DFT results

PET-OMAD-S (machine-learned potential) predicts that Ti4V3N7 [C2/m] (+2% uniaxial strain along [100]) has a volume of 9.0 Å³/atom.
In experiments on Nb6C5 (C2/m), a = 5.447, b = 9.435, c = 5.447 Å (diffraction, on the paper's own axes). DFT (PBEsol) predicts that monoclinic Nb6C5 has a lattice constant a of 5.449 Å, a lattice constant b of 9.416 Å, a lattice constant c of 5.435 Å, a density of 7.808 g/cm³, a mean distance to the nearest neighbour of 2.134 Å and a β of the conventional cell of 109.6 °.
r2SCAN+D3(BJ) gives BaCuGaP2 [I-4m2] (remark: doubtful) a density of states within about 0.2 eV of the Fermi level of 0.070 states/eV per atom.
PBE+D3(BJ) gives CdZn2S3 [I-4m2] (-2% biaxial strain in the (001) plane) an energy relative to the unstrained cell of 3.455 meV/atom and a mean in-plane stress, positive in tension of -1.490 GPa.
PET-MAD-S 1.6 (machine-learned potential) predicts that Y3CF5 [P-62m] has a lowest optical phonon at the zone centre (negative if imaginary) of 33.11 cm⁻¹.
PBE+D3(BJ) predicts that CdI2-type MgI2 (-2% biaxial strain in the (0001) plane) has a mean electron mass of 0.46 m_e.
r2SCAN meta-GGA predicts that CdSc2O4 [I-4] (at 4 GPa) has a mean electron mass of 0.57 m_e.
PBE0@PBE gives Sn4Ge2HfSiO16 [Fmmm] a computed band gap of 3.98 eV.
DFT (PBEsol) gives RbCaInP2 [P-4m2] (+1.2% biaxial strain in the (001) plane) a volume of 33.8 Å³/atom.
MACE-MPA-0 (machine-learned potential) gives SnGeO2S2 [Cmmm] a shear modulus (Hill average) of 35.54 GPa and a Young's modulus (Hill average) of 92.77 GPa.
In the lab, unstrained NaNbO3 (Pbcm) shows a smallest direct gap of 4.45 eV (295 K, spectroscopic ellipsometry). PBE0@PBE gives NaNbO3 [Pna2_1] (+1.5% biaxial strain in the (001) plane) a computed smallest direct gap of 5.273 eV.
Measurements on AuTi (Pm-3m) find a volume of 17.23 Å³/atom (diffraction). PET-OMat-S (machine-learned potential) predicts that B2 AuTi [Pm-3m] has a volume of 17.5 Å³/atom.